DFT results

Within LDA, a sheet of GeSe (-1.5% biaxial strain in its plane) is found to have a calculated VBM–CBM gap of 0.6 eV.

HfSn2GeO8 (No. 35) (+1.5% uniaxial strain along [100]) was studied in PBEsol, where its calculated VBM–CBM gap equals 1.7 eV.

Within PBE, MgZnO2 (P3m1) (+1.2% biaxial strain in the (0001) plane) is found to have a calculated VBM–CBM gap of 1.7 eV. As measured, Mg0.5Zn0.5O (alloy) has a band gap of 4.5 eV (film, metastable solid solution).

lanthanum lutetium oxide (No. 62) (at 4 GPa) was studied in PW91, where its calculated VBM–CBM gap equals 4.2 eV. Experimentally, LaLuO3 (Pnma) has an optical gap of 5.6 eV (at an unstated temperature, on a single crystal).

Within HSE06, tetragonal perovskite barium titanate (at 2 GPa) is found to have a calculated VBM–CBM gap of 3.2 eV. Experiment gives BaTiO3 (P4mm) a band gap of 3.3 eV (n-type).

Within revPBE, FeCr2S2Se2 (No. 12) (+1.6% biaxial strain in the (001) plane) is found to have a calculated VBM–CBM gap of 0.0 eV.

Within PBE, chalcopyrite cadmium tin phosphide (No. 122) is found to have a calculated VBM–CBM gap of 0.2 eV. In experiments on it, the band gap is 1.17 eV (chalcopyrite).

TiMoCoAl (No. 47) was studied in WC, where its calculated VBM–CBM gap equals 0.0 eV.

Within PBE, a sheet of ZrSnS4 is found to have a calculated VBM–CBM gap of 0.3 eV.

Within HSEsol, In2AgCuCl8 (No. 81) (on the lattice of Sc2AgCuCl8) is found to have a calculated VBM–CBM gap of 2.9 eV.

Within PW91, Pb4Sn2S4TeSe (Amm2) (-0.5% biaxial strain in the (001) plane) is found to have a calculated VBM–CBM gap of 0.8 eV.

InGaAl2Sb4 (No. 115) was studied in PW91, where its calculated VBM–CBM gap equals 0.2 eV.

Within HSE06@PBE, ilmenite-type ZnSnO3 (R-3) is found to have a calculated VBM–CBM gap of 3.3 eV. When it is measured, the band gap is 3.7 eV (powder, optical absorption).

Within LDA+U, CSiO4 (No. 4) is found to have a calculated VBM–CBM gap of 6.2 eV.

α-lithium aluminate was studied in r2SCAN, where its calculated VBM–CBM gap equals 7.5 eV.

Sc2AlN3 (No. 164) (P-3m1 order with 33% unlike pairs) was studied in PBE0, where its calculated VBM–CBM gap equals 2.1 eV.

Within LDA, HfZr3Se8 (No. 12) is found to have a calculated VBM–CBM gap of 0.0 eV.

cubic gallium phosphide was studied in PW91, where its calculated VBM–CBM gap equals 1.6 eV. Measurements on GaP (F-43m) find a band gap of 2.26 eV (zinc blende, indirect).

A sheet of indium monoselenide (+0.75% biaxial strain in its plane) was studied in PBE, where its calculated VBM–CBM gap equals 1.3 eV.

Cd3HgSe2Te2 (No. 25) was studied in PBE+D3, where its calculated VBM–CBM gap equals 0.2 eV.

Within LAK, hafnium disilicide (No. 70) (on the lattice of TiSi2) is found to have a calculated VBM–CBM gap of 0.0 eV. When unstrained HfSi2 (Cmcm) is measured, the band gap is 0 eV (metallic, no gap).

Within r2SCAN, VTa2NbN4 (No. 156) (at 4.5 GPa) is found to have a calculated VBM–CBM gap of 0.0 eV.

Within HSE06@PBE, Li5TaO5 (C2/m) is found to have a calculated VBM–CBM gap of 5.7 eV.

Within HSEsol, Ca2ZrTiO6 (P4/mmm) is found to have a calculated VBM–CBM gap of 3.1 eV.